chalcopyrite CuBSe$_2$ (space group I$\bar{4}$2d, no. 122), under biaxial strain of -3% in the (100) plane by hybrid DFT (HSE06) => atomic volume 16.4 Å3/atom
Si$_2$Ge$_3$C (space group Imm2, no. 44) by DFT-LDA => atomic volume 17.2 Å3/atom
Ba2LaRuO6 (space group R-3) by HISS (remark: not the ground state) => atomic volume 15.4 Å3/atom [measured: Ba2LaRuO6 (P-1): volume 15.59 Å³/atom (diffraction)]
BaAg$_2$SiS$_4$ (space group I222, no. 23) by DFT (PBEsol) => atomic volume 22.2 Å3/atom
ZrOsGe (space group P$\bar{6}$2m, no. 189) by SevenNet-l3i5 (machine-learned potential) => atomic volume 16.9 Å3/atom
TiSnTaS$_6$ (space group P3m1, no. 156) by rVV10 => atomic volume 21.1 Å3/atom
CsKAgSb (space group Ama2) by Hartree-Fock => atomic volume 46.1 Å3/atom
Ta$_2$CSb (space group P6$_3$/mmc, no. 194) by hybrid DFT (HSE06) => atomic volume 15.6 Å3/atom
MgCoB (space group P4/nmm, no. 129) by DFT (PBEsol) => atomic volume 11.4 Å3/atom
Hf2CuAl (space group Amm2) by DFT (r2SCAN) => atomic volume 18.0 Å3/atom
LaYNb$_2$O$_8$ (space group I$\bar{4}$, no. 82) by DFT (r2SCAN) => atomic volume 13.2 Å3/atom
Nb3V3C5N (space group P4/mmm) by DFT (PBEsol) => atomic volume 10.0 Å3/atom
YLuVAsO8 (space group I-4m2) by LDA+U => atomic volume 12.5 Å3/atom
Li$_3$YP$_2$ (space group P$\bar{3}$m1, no. 164) by MS2 => atomic volume 15.7 Å3/atom
PbSi3C6 (space group Cm), at 10 GPa by DFT (r2SCAN) => atomic volume 10.2 Å3/atom
TaCo$_2$Al (space group Fm$\bar{3}$m, no. 225), under biaxial strain of -0.75% in the (001) plane by SevenNet-0 (machine-learned potential) => atomic volume 13.2 Å3/atom
Ge4S5Se3 (space group Pm) by HSE06+D3(BJ) => atomic volume 19.8 Å3/atom
YAuGe (space group P6$_3$mc, no. 186) by MACE-MPA-0 (machine-learned potential) => atomic volume 21.3 Å3/atom [measured: volume 20.52 Å³/atom (diffraction)]
W$_2$CSi (space group Pmm2, no. 25) by DFT (PBEsol) => atomic volume 12.9 Å3/atom
ordered Ga$_{0.5}$Al$_{0.5}$N (space group I$\bar{4}$2d, no. 122), under biaxial strain of -2.25% in the (001) plane by hybrid DFT (HSE06) => atomic volume 10.6 Å3/atom
TiW3 (space group Immm) by OFR2 => atomic volume 15.7 Å3/atom
CsOsF6 (space group R-3) by hybrid DFT (HSE06) (remark: doubtful: two programs disagree under PBEsol) => atomic volume 19.7 Å3/atom
Cu$_5$Ge (space group R32, no. 155), under biaxial strain of +2.4% in the (0001) plane by r²SCAN+D3(BJ)-ATM => atomic volume 12.2 Å3/atom
Hg$_2$Zn$_4$S$_3$Se$_3$ (space group P3m1, no. 156), -1% uniaxial deformation along [0001] by DFT (r2SCAN) => atomic volume 23.1 Å3/atom